DFT results

formula	symmetry	case	theory	remark	result	experimental value
GeSb2O7	C2/c, monoclinic	-	r²SCAN+rVV10	-	theoretical density 6.63 g/cm^3; decomposition energy (negative if stable) 29 meV/atom; cohesive energy 4.55 eV per atom	-
Mn5BeB2	I4/mcm	(310) surface	r2SCAN	-	work function Φ 4.25 eV	-
(2 1 0) MnCoB surface	Pnma, orthorhombic	-	r2SCAN	-	work function Φ 4.79 eV	-
MnAl12	Im-3	(211) surface	r2SCAN	-	work function Φ 4.23 eV	-
HgZn4Se5	P21	-	r²SCAN+rVV10	-	formation energy from the elements -0.70 eV per atom	-
MgPd5P4	P2/m, monoclinic	-	r²SCAN+rVV10	-	formation energy from the elements -0.41 eV per atom	-
Ca3Ti2VN6	P21/m	-	r2SCAN	-	magnetization M 0.00 μB per atom	-
orthorhombic rubidium ferrite	-	-	r²SCAN+U	-	maximum on-site magnetic moment 3.67 μ_B; magnetization 0.00 T; E(lowest non-FM order) − E(FM) -327 meV per magnetic atom	ordered moment 3.925 μB (for Fe, neutron powder diffraction)
ZrMnPd6	P4/mmm, tetragonal	-	r2SCAN	-	modulus of rigidity 64 GPa; Young's modulus of elasticity 170 GPa	-
CuZrO3 (copper zirconate)	P-1, triclinic	-	r2SCAN	-	theoretical density 5.12 g/cm^3; decomposition energy (negative if stable) 152 meV/atom; cohesive energy 6.02 eV per atom	-
Cr4Sb2P3	P2_1, monoclinic	-	r²SCAN+rVV10	-	volume per atom 17.8 Å3/atom	-
(21-30) CaBe5P4 surface	P6_3mc, hexagonal	-	r2SCAN	-	specific surface energy 0.64 J m-2	-
CoGe (cobalt monogermanide)	P2_1/c, monoclinic	-	r2SCAN	-	K_0 127 GPa	-
WReCo4B2	Amm2, orthorhombic	-	r2SCAN	-	magnetization M 0.04 μB per atom	-
MoO (molybdenum monoxide)	P-4m2, tetragonal	-	r²SCAN+U	-	K_0 164 GPa	-
Cs2NiCoO4	P-1, triclinic	-	r²SCAN+U	-	magnetization M 0.00 μB per atom	-
K2V2S5	C2/c	(20-1) surface	r²SCAN+rVV10	-	specific surface energy 0.30 J m-2	-
MgIn2SnO6	Pna21	-	r²SCAN+rVV10	-	formation energy from the elements -2.09 eV per atom	-
NdCrOTe	P4/nmm, tetragonal	-	r2SCAN	4f levels left out	calculated band gap 1.00 eV	-
TiCrMnC	P4/nmm, tetragonal	-	r2SCAN	-	theoretical density 5.75 g/cm^3; decomposition energy (negative if stable) 37 meV/atom; cohesive energy 5.21 eV per atom; N(E_F) 0.37 per eV per atom	-
ScNi	Cmcm, orthorhombic	-	r2SCAN	-	magnetization M 0.00 μB per atom	-
MgAl2O4 (magnesium aluminate)	C2/m, monoclinic	-	r2SCAN	-	theoretical density 2.72 g/cm^3; decomposition energy (negative if stable) 177 meV/atom; cohesive energy 5.97 eV per atom	MgAl2O4 (Fd-3m): cohesive energy 6.101 eV per atom; MgAl2O4 (spinel, Fd-3m): density 3.58 g/cm³
W2FeB6	P6_3/mmc, hexagonal	-	r2SCAN	-	formation energy from the elements -0.24 eV per atom	-
Ge3N4	I-42m	-	r2SCAN	-	theoretical density 5.44 g/cm^3; cohesive energy 4.43 eV per atom	Ge3N4 (rhombohedral, R-3): density 5.25 g/cm³ (pycnometry)
FeGeF7	Pnna, orthorhombic	-	r²SCAN+U+rVV10	-	formation energy from the elements -2.58 eV per atom	-
(1 0 0) AgSbSe surface	P2_1/c, monoclinic	-	r²SCAN+rVV10	-	specific surface energy 0.34 J m-2	-
Ca2AlAsO6	Cc	no spin	r2SCAN	-	formation energy from the elements -2.68 eV per atom	-
TcAu2Tl5	P3, trigonal	-	r2SCAN	-	volume per atom 26.2 Å3/atom	-
(0 0 1) NaInSnO4 surface	P2_1/c, monoclinic	alt. termination	r2SCAN	-	specific surface energy 1.02 J m-2	-
Cu3FeRh4O9	P-6m2, hexagonal	-	r²SCAN+U	-	theoretical density 6.77 g/cm^3; decomposition energy (negative if stable) 17 meV/atom	-
ordered Cs0.5Li0.5Cl	P4/nmm, tetragonal	-	PBE0	-	calculated band gap 7.10 eV	-
Mg5P2Te2	P2_1/m, monoclinic	-	r²SCAN+rVV10	-	formation energy from the elements -0.84 eV per atom	-